Crystal & Space group & Case & Theory & Remark & Result & observed \\
\hline
K2Na2HgAs2 & R-3m & (11-20) surface, 10.6 Å film & BLYP & doubtful: it includes the strain energy of another functional's geometry & E_surf 0.3 J/m² & - \\
ZnVSrF6 & P312 & (11-20) surface, 8.1 Å slab & DFT (PBEsol) & - & E_vac − E_CBM 3.0 eV & - \\
PbSnMn & Ima2 & - & DFT (PBEsol) & - & mean atomic volume 20 Å³/atom & - \\
delafossite CuScO2 & R-3m & Au substitutional on Cu, doped with 6.25% gold & SCAN+rVV10 & - & calculated maximum gap around the Fermi energy 2.437 eV; calculated energy gap between occupied and unoccupied states 2.437 eV & undoped CuScO2 (3-layer polytype, R-3m): optical gap = 3.88 eV (powder, UV-vis absorption spectra) \\
ZnHgBe2S4 & Cm & - & hybrid DFT (HSE06) & - & mean atomic volume 18 Å³/atom & - \\
Sn2Ni2BaO7 & I4/mmm & N substitutional on O (6-fold site), substituted fraction x = 1/14 & DFT (r2SCAN) & not the ground state & total spin magnetic moment of the cell 7 Bohr magnetons; largest local spin magnetic moment μ_spin 1.579 Bohr magnetons & - \\
CdMgSe2 & P3m1 & P substitutional on Se (site 5 of 6), substituted fraction x = 1/24 & DFT (r2SCAN) & - & total spin magnetic moment of the cell 1 Bohr magnetons; largest local spin magnetic moment μ_spin 0.454 Bohr magnetons & - \\
In4Rh2IrBa & R-3m & (10-10) surface, 3.9 Å slab & DFT-LDA & doubtful: it includes the strain energy of another functional's geometry & E_surf 1.3 J/m² & - \\
InSbTe3 & Pnma & free-standing 2D crystal, layer count 4 & BEEF-vdW & - & E_vac − E_CBM 4.6 eV & - \\
Sr8BiSb5 & I-4 & neutral Bi-on-Sb antisite (site 1 of 2), 28-atom cell, from the pure elements & hybrid DFT (HSE06) & doubtful: it includes the strain energy of another functional's geometry & formation enthalpy 0.3 eV & - \\
FrCdI3 & C2/m & - & hybrid DFT (HSE06) & - & formation energy from the elements -1.2 eV/atom & - \\
Sc3Se2S2 & C2/m & (001) surface, 12.8 Å slab & DFT (r2SCAN) & - & E_vac − E_F 4.3 eV & - \\
RhTi7 & Immm & (100) surface, 7.7 Å slab & DFT-LDA & - & E_vac − E_F 3.1 eV & - \\
Al3InAs2Sb2 & R3m & neutral Sb antisite on the Al site (next to 1 As and 3 Sb), 32-atom host supercell & AM05 & - & calculated energy gap between occupied and unoccupied states 0.000 eV & - \\
W8Ta & I4/mmm & - & DFT-LDA & doubtful: it includes the strain energy of another functional's geometry & formation energy from the elements 0.0 eV/atom & - \\
MoHf4Ge3 & I4/mcm & (101) surface, 11.7 Å slab & OFR2 & - & calculated band-gap energy 0.0 eV & - \\
InPd2SrSi & P4/nmm & - & CHGNet 0.3.0 (machine-learned potential) & - & mean atomic volume 21 Å³/atom & - \\
V2S & P4/nmm & sheet, 1 layer & HSE06+D3(BJ) & - & calculated band-gap energy 0.0 eV & - \\
TiZrSi4 & P-1 & (010) surface, 10.0 Å slab & hybrid DFT (HSE06) & - & calculated band-gap energy 0.0 eV & - \\
Fe4TaSc & F-43m & - & DFT (PBEsol) & - & DOS within ~0.4 eV of E_F 0.982 states/eV per atom; spin polarization near E_F -8.70 %; largest local spin magnetic moment μ_spin 1.698 Bohr magnetons & Fe4TaSc (alloy, P63/mmc): ordered moment = 0.32 μB (for Fe, 1.5 K, neutron powder diffraction) \\
GaIn3ScN5 & R3m & - & DFT (PBEsol) & - & C13 88.49 GPa; C33 265.2 GPa; C44 42.21 GPa; Poisson's ratio (Voigt–Reuss–Hill average) 0.335; polycrystalline longitudinal sound velocity 5.952 km/s; transverse sound velocity v_t of the polycrystalline aggregate 2.967 km/s & - \\
AlZnAsSe & R3m & (11-20) surface, 8.0 Å slab & HSE12s & - & E_vac − E_CBM 3.6 eV & - \\
K4Cu2SbBi & Amm2 & Sn substitutional on Sb, substituted fraction x = 1/4 & DFT (r2SCAN) & doubtful: the moment doesn't fit the electron count, so bands are partly filled on this k-mesh & total spin magnetic moment of the cell 0.500 Bohr magnetons; largest local spin magnetic moment μ_spin 0.082 Bohr magnetons & - \\
BaI4 & P-1 & (100) surface, 5.7 Å slab & DFT (r2SCAN) & - & ionisation energy 6.6 eV & - \\